First-principles data

Q: What does r²SCAN+D3(BJ) give for Mg2ScAs2 (P-3m1, trigonal) ((10-10) plane strained biaxially by -1%)?
A: The c lattice constant is 6.544 angstrom, the calculated density is 4.017 g/cm^3, the avg. NN distance rNN is 2.619 angstrom, the minimum first-shell coordination distance d_min of Mg is 2.559 angstrom, the largest Mg–ligand distance in the first coordination shell is 2.698 angstrom and the ε⊥ (normal to the (10-10) plane) is 0.826 %.

Task: estimate the DFT-r2SCAN result for CrRhPtPd (P4mm, tetragonal) ((100) plane strained biaxially by +1.5%).
Answer: c lattice constant 7.851 angstrom, calculated density 13.02 g/cm^3, avg. NN distance rNN 2.664 angstrom, minimum first-shell coordination distance d_min of Pd 2.692 angstrom, largest Pd–ligand distance in the first coordination shell 2.869 angstrom and ε⊥ (normal to the (100) plane) -0.820 %

Q: What does DFT-PBEsol give for CdSe (P3121, trigonal)?
A: The c lattice constant is 9.765 angstrom and the avg. NN distance at the Se site (4 neighbors) is 2.663 angstrom.

Q: What does DFT-r2SCAN give for In6GaN7 (R3, rhombohedral) (+1.2% axial strain in the [1-100] direction)?
A: The c lattice constant is 8.526 angstrom, the calculated density is 6.755 g/cm^3, the avg. NN distance rNN is 2.092 angstrom, the minimum first-shell coordination distance d_min of Ga is 1.974 angstrom, the largest Ga–ligand distance in the first coordination shell is 1.983 angstrom and the mean transverse normal strain is -0.372 %.

Task: estimate the DFT-HSE06 result for In4Al2P3Sb2As (R3, rhombohedral) ((10-10) plane strained biaxially by -2.25%).
Answer: c lattice constant 20.53 angstrom, calculated density 4.880 g/cm^3, avg. NN distance rNN 2.518 angstrom, minimum first-shell coordination distance d_min of Sb 2.614 angstrom, largest Sb–ligand distance in the first coordination shell 2.730 angstrom and ε⊥ (normal to the (10-10) plane) 1.764 %

Task: estimate the DFT-r2SCAN result for Ta8Ru (I4/mmm, tetragonal) ((100) plane strained biaxially by +3%).
Answer: c lattice constant 3.346 angstrom, calculated density 15.90 g/cm^3, avg. NN distance rNN 2.838 angstrom, minimum first-shell coordination distance d_min of Ta 2.822 angstrom, largest Ta–ligand distance in the first coordination shell 3.425 angstrom and ε⊥ (normal to the (100) plane) -3.189 %

Q: What does DFT-PBEsol give for Mg2ZnO3 (I4/mmm) (-0.5% biaxial strain in the (100) plane)?
A: The c lattice constant is 12.61 angstrom, the calculated density is 4.761 g/cm^3, the avg. NN distance rNN is 2.096 angstrom, the minimum first-shell coordination distance d_min of Mg is 2.087 angstrom, the largest Mg–ligand distance in the first coordination shell is 2.117 angstrom and the ε⊥ (normal to the (100) plane) is 0.297 %.

Task: estimate the r²SCAN+D3(BJ) result for HfZrMoS6 (P312, trigonal).
Answer: c lattice constant 5.807 angstrom

Q: What does r²SCAN+D3(BJ) give for Sb2Te3 (R-3m, rhombohedral) ((10-10) plane strained biaxially by +1.5%)?
A: The c lattice constant is 59.79 angstrom, the calculated density is 6.510 g/cm^3, the avg. NN distance rNN is 3.008 angstrom, the minimum first-shell coordination distance d_min of Sb is 2.959 angstrom, the largest Sb–ligand distance in the first coordination shell is 3.215 angstrom and the ε⊥ (normal to the (10-10) plane) is -1.332 %.
In experiments on unstrained Sb2Te3 (rhombohedral, R-3m), the density is 6.5 g/cm³.

Q: What does DFT-r2SCAN give for Y6CoBiSb (P-6, hexagonal) ((10-10) plane strained biaxially by +1%)?
A: The c lattice constant is 4.159 angstrom, the calculated density is 6.158 g/cm^3, the avg. NN distance rNN is 3.050 angstrom, the minimum first-shell coordination distance d_min of Sb is 3.228 angstrom, the largest Sb–ligand distance in the first coordination shell is 3.296 angstrom and the ε⊥ (normal to the (10-10) plane) is -0.982 %.

Q: What does DFT-r2SCAN give for Sc2FeVO6 (R3, rhombohedral) ((0001) plane strained biaxially by -2.4%) (remark: doubtful)?
A: The c lattice constant is 14.28 angstrom, the calculated density is 4.586 g/cm^3, the minimum first-shell coordination distance d_min of O is 1.941 angstrom, the largest O–ligand distance in the first coordination shell is 2.177 angstrom and the ε⊥ (normal to the (0001) plane) is 2.371 %.

Q: What does r²SCAN+D3(BJ) give for SnSTe (P3m1) (remark: doubtful)?
A: The c lattice constant is 18.98 angstrom.

Task: estimate the DFT-PBEsol result for Hg2ZnSe2Te (I-4m2, tetragonal) (remark: doubtful).
Answer: c lattice constant 18.39 angstrom

Task: estimate the DFT-HSE06 result for Pb4CdS3Se2 (R3m, rhombohedral) ((11-20) plane strained biaxially by +0.75%).
Answer: c lattice constant 51.88 angstrom, calculated density 7.505 g/cm^3, avg. NN distance rNN 2.927 angstrom, minimum first-shell coordination distance d_min of Cd 2.776 angstrom, largest Cd–ligand distance in the first coordination shell 2.922 angstrom and ε⊥ (normal to the (11-20) plane) -0.786 %

Task: estimate the DFT-r2SCAN result for CeIr3 (R-3m, rhombohedral) (-1.6% axial strain in the [11-20] direction) (remark: doubtful: the cells may differ in a second way, such as a distortion that only some of them made, so their differences needn't come from the stated change).
Answer: c lattice constant 26.49 angstrom, avg. NN distance rNN 2.706 angstrom, minimum first-shell coordination distance d_min of Ir 2.588 angstrom and largest Ir–ligand distance in the first coordination shell 3.577 angstrom
Experimentally, unstrained CeIr3 (R-3m) has a = 5.29, c = 26.22 Å (diffraction).

Task: estimate the DFT-HSE06 result for NaZn4As3 (R-3m, rhombohedral) (+1.6% axial strain in the [11-20] direction).
Answer: c lattice constant 32.84 angstrom, calculated density 5.097 g/cm^3, avg. NN distance rNN 2.554 angstrom, minimum first-shell coordination distance d_min of Zn 2.452 angstrom, largest Zn–ligand distance in the first coordination shell 2.647 angstrom and mean transverse normal strain -0.399 %
Measurements on unstrained NaZn4As3 (R-3m) find a = 4.169, c = 32.86 Å (200 K, diffraction).

Task: estimate the DFT-r2SCAN result for PdPtSi2 (P4mm) (-1% uniaxial strain along [100]).
Answer: c lattice constant 4.957 angstrom, calculated density 10.36 g/cm^3, avg. NN distance rNN 2.434 angstrom, minimum first-shell coordination distance d_min of Si 2.430 angstrom, largest Si–ligand distance in the first coordination shell 2.542 angstrom and mean transverse normal strain 0.369 %

Task: estimate the DFT-PBEsol result for FeCo8 (I4/mmm, tetragonal) (+1% axial strain in the [100] direction).
Answer: c lattice constant 3.443 angstrom, calculated density 9.241 g/cm^3, avg. NN distance rNN 2.430 angstrom, minimum first-shell coordination distance d_min of Co 2.418 angstrom, largest Co–ligand distance in the first coordination shell 2.523 angstrom and mean transverse normal strain -0.297 %

Q: What does DFT-PBEsol give for Mn3Pt (P-4m2, tetragonal) ((100) plane strained biaxially by +3%)?
A: The c lattice constant is 3.864 angstrom, the calculated density is 11.48 g/cm^3, the avg. NN distance rNN is 2.572 angstrom, the minimum first-shell coordination distance d_min of Mn is 2.560 angstrom, the largest Mn–ligand distance in the first coordination shell is 2.780 angstrom and the ε⊥ (normal to the (100) plane) is -2.487 %.

Q: What does DFT-HSE06 give for LiZn2GaS4 (I-42m, tetragonal) ((100) plane strained biaxially by -1.6%)?
A: The c lattice constant is 10.44 angstrom, the calculated density is 3.553 g/cm^3, the avg. NN distance rNN is 2.306 angstrom, the minimum first-shell coordination distance d_min of S is 2.275 angstrom, the largest S–ligand distance in the first coordination shell is 2.387 angstrom and the ε⊥ (normal to the (100) plane) is 1.736 %.

Q: What does r²SCAN+D3(BJ) give for C2H6Hg (P21/c, monoclinic) (remark: doubtful)?
A: The c lattice constant is 7.395 angstrom.

Task: estimate the DFT-HSE06 result for Ba2GaNbO6 (P4/mmm) (-0.8% uniaxial strain along [100]).
Answer: c lattice constant 8.199 angstrom, calculated density 6.743 g/cm^3, avg. NN distance rNN 2.129 angstrom, minimum first-shell coordination distance d_min of Ba 2.726 angstrom, largest Ba–ligand distance in the first coordination shell 3.009 angstrom and mean transverse normal strain 0.245 %

Task: estimate the DFT-PBEsol result for CrN (I4/mmm, tetragonal) (-1% axial strain in the [100] direction).
Answer: c lattice constant 4.062 angstrom, calculated density 6.522 g/cm^3, avg. NN distance rNN 2.031 angstrom, minimum first-shell coordination distance d_min of Cr 2.031 angstrom, largest Cr–ligand distance in the first coordination shell 2.034 angstrom and mean transverse normal strain 0.280 %
Measurements on unstrained CrN (B1, Fm-3m) find a density of 6.1 g/cm³ (X-ray density).

Q: What does r²SCAN+rVV10 give for Na2OsCl6 (R-3) (-1.5% biaxial strain in the (0001) plane)?
A: The c lattice constant is 16.62 angstrom, the calculated density is 3.597 g/cm^3, the avg. NN distance rNN is 2.429 angstrom, the minimum first-shell coordination distance d_min of Os is 2.342 angstrom, the largest Os–ligand distance in the first coordination shell is 2.342 angstrom and the ε⊥ (normal to the (0001) plane) is 1.202 %.